compound	symmetry	system	method	remark	result	expt.
Hf6O11S	P2_1/c	-	r²SCAN	-	volume 12 Å3/atom	-
TaGa	Cmcm	(150) surface	r²SCAN	-	workfunction 3.9 eV	-
iron(III) oxyfluoride	Pmc2_1	-	r2SCAN+U	-	formation energy -2.1 eV atom⁻¹	-
CsLiZn10Al2	I4/m	-	r2SCAN+rVV10	-	volume 17 Å3/atom	-
La23Se32	P1	-	r²SCAN	-	density 6.28 g/cm^3; decomposition energy (negative if stable) 14 meV per atom; energy of cohesion 5.43 eV atom⁻¹; total density of states (TDOS) at EF 0.70 per eV per atom	-
orthorhombic magnesium germanium nitride	-	-	HSE	-	volume 12 Å3/atom	-
Mg11Zn4TiS16	I-42m	-	r²SCAN	-	volume 22 Å3/atom	-
CaAl2C2	P-3m1	-	r²SCAN	-	Eb (hydrogenic donor) 27.5 meV; orbit radius of a donor electron in the hydrogenic model 14.3 Å; total (electronic + ionic) dielectric constant ε0 for screening of a point charge 17.2	-
rock-salt magnesium selenide	Fm-3m	-	r2SCAN+rVV10	-	bulk modulus B 68 GPa	bulk modulus 62.8 GPa (powder, energy-dispersive X-ray diffraction under pressure)
Mg11InSe8S4	P1	-	HSEsol	-	theoretical band-gap energy 1.4 eV	-
KXe34Cl	P-6m2	(21-31) surface	r2SCAN+rVV10	perhaps lowered by a distortion	surface formation energy 0.1 J/m²	-
Mn2SbTe	I-42d	-	r²SCAN	-	net spin moment 2.2 μB/atom	-
CuGa15As15At	Cm	-	r2SCANh	-	theoretical band-gap energy 1.1 eV	-
Bi3Ge3O11	Pn-3	-	r²SCAN	the magnetic order is undecided	maximum magnetic moment on an individual atom 0.06 μB; saturation magnetization 0.03 T; absolute value of the spin polarization at EF 46 %	-
Pd2Cu	P-3m1	(0001) surface	RPBE	on (0001), next to Pd	DFT-RPBE O2 dissociation barrier starting from the gas-phase molecule 0.89 eV; transition-state energy ETS for dissociative adsorption of O2 with the RPBE functional 0.89 eV; E_ads(dissociated O2, adjacent fragments, RPBE) -0.73 eV	-
Hf3Ge	P4_2/n	(201) surface	r²SCAN	-	surface formation energy 2.1 J/m²	-
neodymium dititanate pyrochlore	-	-	r2SCAN+U	-	bulk modulus B 197 GPa	-
ZnInPS	R3m	-	r2SCAN+rVV10	-	bulk modulus B 72 GPa	-
Mn2Co2Ni2SnGe	R-3m	(10-11) surface	r²SCAN	-	workfunction 4.2 eV	-
tetragonal thorium diarsenide	-	(001) surface	r²SCAN	on (001), N next to Th, H to As and Th	dissociation barrier of adsorbed NH3 (r2SCAN) 1.49 eV; r²SCAN barrier height Eb for dissociative chemisorption of gaseous NH3 0.56 eV; r2SCAN transition-state energy for NH3 dissociation 0.56 eV	-
KTa6Ni30Cu6Te6	Cmmm	-	r2SCAN+rVV10	-	density 9.05 g/cm^3; decomposition energy (negative if stable) 8 meV per atom; energy of cohesion 5.11 eV atom⁻¹; total density of states (TDOS) at EF 0.26 per eV per atom	-
RbWO3	Pm-3m	-	GGA-PBEsol	-	bulk modulus B 217 GPa	-
Sr7Ge2Te3	C2/m	-	r2SCAN+rVV10	-	formation energy -1.2 eV atom⁻¹	-
Cs3BiO4	Pnma	-	HSE	-	theoretical band-gap energy 3.6 eV	-
Y6Pt7Zn	R-3	-	r²SCAN	-	volume 21 Å3/atom	-
Ce3ZrO8	Pm-3m	-	HSE	-	theoretical band-gap energy 3.5 eV	-
Hf2N2Te	P-3m1	(0001) surface	r²SCAN	-	workfunction 5.0 eV	-
Cs3TlGa4Te8	P2	-	r²SCAN	-	formation energy -0.8 eV atom⁻¹	-
SrCu16Be7SnSi7Te32	P-42m	-	HSEsol	-	volume 25 Å3/atom	-
ZrTi2GeSi5	Cmcm	-	r²SCAN	-	shear modulus of elasticity 103 GPa; tensile modulus 245 GPa	-
KNaTh2Mg4P4N2	P4mm	-	r2SCAN+rVV10	-	bulk modulus B 56 GPa	-
O3-NaScO2	R-3m	-	DD-RSH-CAM	-	theoretical band-gap energy 7.8 eV	-